Simulation summary

According to PBE, LaAl$_{2}$Ge$_{2}$ in No. 164 has a V/N of 22.8 Å3/atom. Experiment gives LaAl2Ge2 (P-3m1) a volume of 22.43 Å³/atom (diffraction).
At the PBEsol level, Pd$_{3}$Ag$_{3}$Sn$_{2}$ in No. 25 (-2.4% biaxial strain parallel to (100)) shows a V/N of 16.3 Å3/atom.
According to PBEsol, MnFe$_{2}$Ga in No. 139 (+2.25% biaxial strain parallel to (001)) has a V/N of 11.3 Å3/atom.
At the SCAN level, strontium in No. 225 shows a V/N of 56.2 Å3/atom. In the lab, it shows a volume of 56.32 Å³/atom (diffraction).
At the r2SCAN level, Ti$_{3}$TaNb$_{2}$C$_{6}$ in No. 10 shows a V/N of 10.7 Å3/atom.
According to PET-OMat-S (machine-learned potential), PbMgSSe in Pmm2 has a V/N of 31.1 Å3/atom.
According to PBE, ordered InSb$_{0.6}$As$_{0.4}$ in No. 119 (-1.5% biaxial strain parallel to (001)) has a V/N of 33.2 Å3/atom.
At the r2SCAN level, Ni4GeSi3 in R3 (-1.2% biaxial strain in the (0001) plane) shows a V/N of 11.4 Å3/atom.
According to MACE-MPA-0 (machine-learned potential), zirconium(IV) silicate in No. 13 has a V/N of 11.6 Å3/atom. Measurements on ZrSiO4 (I41/amd) find a volume of 10.91 Å³/atom (diffraction).
According to PBE, hafnium(IV) silicate in No. 5 has a V/N of 20.4 Å3/atom. Experiment gives HfSiO4 (I41/amd) a volume of 10.73 Å³/atom (diffraction).
At the rev-vdW-DF2 level, Ge$_{2}$Au$_{2}$Te$_{5}$ in No. 164 (-1.6% [1$\bar{1}$00] uniaxial strain) shows a V/N of 25.6 Å3/atom.
At the PET-OMat-S (machine-learned potential) level, RuIrSi$_{4}$ in No. 123 (-1% biaxial strain parallel to (110)) (remark: doubtful: it relaxed to a cell whose proportions differ from the given one's by over 8%) shows a V/N of 15.5 Å3/atom.
At the PBE level, Nd$_{2}$Cr$_{3}$Co in No. 63 shows a V/N of 18.7 Å3/atom.
According to PBE+D3(BJ), TiSSe in P63mc has a V/N of 19.9 Å3/atom.
At the SevenNet-l3i5+D3(BJ) (machine-learned potential) level, Hf2ZrO6 in Immm shows a V/N of 10.9 Å3/atom.
At the MACE-MPA-0 (machine-learned potential) level, cubic perovskite SrNbO$_{3}$ in No. 221 shows a V/N of 13.6 Å3/atom. Measurements on SrNbO3 (Pnma) find a volume of 13.07 Å³/atom (diffraction).
At the LDA level, LiAg$_{2}$Ga in No. 225 shows a V/N of 14.6 Å3/atom.
According to EAM (force field), NiAl$_{6}$ in No. 166 (-2.4% biaxial strain parallel to (0001)) has a V/N of 14.8 Å3/atom.
At the PET-OMat-S (machine-learned potential) level, Sn3Si3CGe5 in P3m1 shows a V/N of 23.5 Å3/atom.
At the MACE-MPA-0 (machine-learned potential) level, Cu3Ag3Sn2 in P4mm (-3% biaxial strain in the (001) plane) shows a V/N of 17.1 Å3/atom.
At the LDA level, 1T-niobium(IV) telluride in No. 164 shows a V/N of 24.4 Å3/atom. Experiment gives NbTe2 (C2/m) a volume of 26.20 Å³/atom (diffraction).
According to r2SCAN, Ga5PAs2Sb2 in R3m has a V/N of 24.6 Å3/atom.
According to r2SCAN, Pb$_{2}$ZrHfO$_{6}$ in No. 25 (-1% biaxial strain parallel to (001)) has a V/N of 14.3 Å3/atom.
At the PET-OMat-S (machine-learned potential) level, dipotassium pentaselenide in No. 19 (remark: doubtful: it relaxed to a cell whose proportions differ from the given one's by over 8%) shows a V/N of 35.2 Å3/atom.
According to PET-OMAD-S+D3(BJ) (machine-learned potential), In$_{3}$GaSe$_{3}$S in No. 156 (P = 4 GPa) has a V/N of 23.6 Å3/atom.
At the PBE level, Mn$_{3}$Fe$_{2}$Ni$_{5}$ in No. 123 (-0.75% biaxial strain parallel to (001)) shows a V/N of 12.0 Å3/atom.
At the r2SCAN+rVV10 level, YInB$_{2}$N$_{4}$ in No. 8 (P = 10 GPa) shows a V/N of 10.1 Å3/atom.
According to r2SCAN, Li2Mn3GaO8 in R-3m has a V/N of 9.6 Å3/atom.
According to r2SCAN, TiOsP in P-62m has a V/N of 13.9 Å3/atom.
At the PET-OMAD-S+D3(BJ) (machine-learned potential) level, W$_{2}$Mo$_{2}$Se$_{7}$Te in No. 6 (-2% biaxial strain parallel to (001)) shows a V/N of 18.7 Å3/atom.
At the PBEsol level, SmVO$_{3}$ in No. 221 shows a V/N of 11.0 Å3/atom. In experiments on SmVO3 (Pm-3m), the volume is 11.77 Å³/atom (diffraction).
According to EAM (force field), Ta$_{2}$Mo in No. 164 has a V/N of 17.1 Å3/atom.